Simulation summary

AlIn2PAs2 (I-4m2) by PET-MAD-S 1.6 (machine-learned potential) => elastic constant C44 41.92 GPa, Poisson's ratio (Hill average) 0.291, Vickers hardness (empirical estimate) 4.694 GPa, longitudinal speed of sound in a polycrystal 4.717 km/s, transverse speed of sound in a polycrystal 2.563 km/s, elastic Debye temperature 288.9 K
AuCl (P42/ncm) by vdW-DF-C09 => calculated band gap 1.74 eV
gamma-CuI (F-43m) by r²SCAN => volume 27.3 Å³ per atom; vs measured: volume = 27.74 Å³/atom (diffraction)
Hf3S4Se2, free-standing 2D crystal, +0.5% uniaxial strain in its plane, at right angles to a shortest lattice vector by PBE0@PBE => calculated smallest direct gap 2.696 eV